Computed values

When InAs (wurtzite, P63mc) is measured, the band gap is 0.44 eV (nanostructure, 300 K, polarized photocurrent spectroscopy). wurtzite indium(III) arsenide was studied in HSE06+D3, where its calculated band gap equals 0.65 eV.

Within r²SCAN+U, monoclinic Ca8WMo15O32 (C2, #5) is found to have a bulk modulus of 143 GPa.

Experimentally, CuSiO3 (R-3) has a volume of 15.50 Å³/atom (diffraction). Within r²SCAN+U, dehydrated dioptase (copper metasilicate) is found to have a volume of 15.6 Å³ per atom.

monoclinic RuAuSb6 (C2/m, #12) was studied in r²SCAN+rVV10, where its shear modulus equals 40 GPa and its Young's modulus equals 104 GPa.

The (001) surface of tetragonal Mn5GeB2 (I4/mcm, #140) was studied in PET-MAD, on structures that it relaxed and DFT didn't (remark: on (001), next to Ge and Mn), where its energy of N2's fragments side by side by a learned potential, which relaxed the structures equals -2.63 eV.

rhombohedral LaCu3 (R-3m, #166) was studied in DFT (r2SCAN), where its mean surface energy of the equilibrium shape equals 1.072 J/m², its share of the equilibrium shape on its main form of face equals 43 %, its flatness of the equilibrium shape equals 1, its elongation of the equilibrium shape equals 1.05, its sphericity of the equilibrium shape equals 0.97 and its formation energy of a 5 nm particle equals 0.030 eV per atom.

The (111) surface of Mn2Fe21B6 (Fm-3m) was studied in RPBE, where its adsorption energy of H by RPBE equals -0.56 eV, its adsorption energy of CH3 by RPBE equals 0.57 eV and its adsorption energy of H less that of CH3 by RPBE equals -1.13 eV.

Measurements on Zn2GeO4 (R-3) find a band gap of 4.4 eV (powder, diffuse reflectance). Within hybrid DFT (HSE06), phenacite-type zinc germanate is found to have a calculated least direct gap of 4.07 eV.

layered perovskite Sr2MoO4 was studied in DFT (r2SCAN), where its magnetic moment equals 0.00 μB per atom.

Molybdenum on the zirconium site (MoZr) in triclinic ordered Hf0.75Zr0.25O2 (P1, #1) was studied in the study of a defect in HSE06 (with r²SCAN's lattice and size correction), where its defect's donor level by HSE06, below the conduction-band bottom equals 3.33 eV, its defect's acceptor level by HSE06, above the valence-band top equals 3.84 eV and its defect's deepest level by HSE06, from the nearer band edge equals 2.49 eV.

Within DFT (r2SCAN), monoclinic Ti3Al7 (C2/m, #12) is found to have a surface energy of the lowest termination of the easiest face of 1.42 J/m² and a work function of the lowest termination of the easiest face of 4.40 eV.

cubic TaRe (Pm-3m, #221) was studied in DFT (r2SCAN), where its formation energy equals -0.51 eV per atom.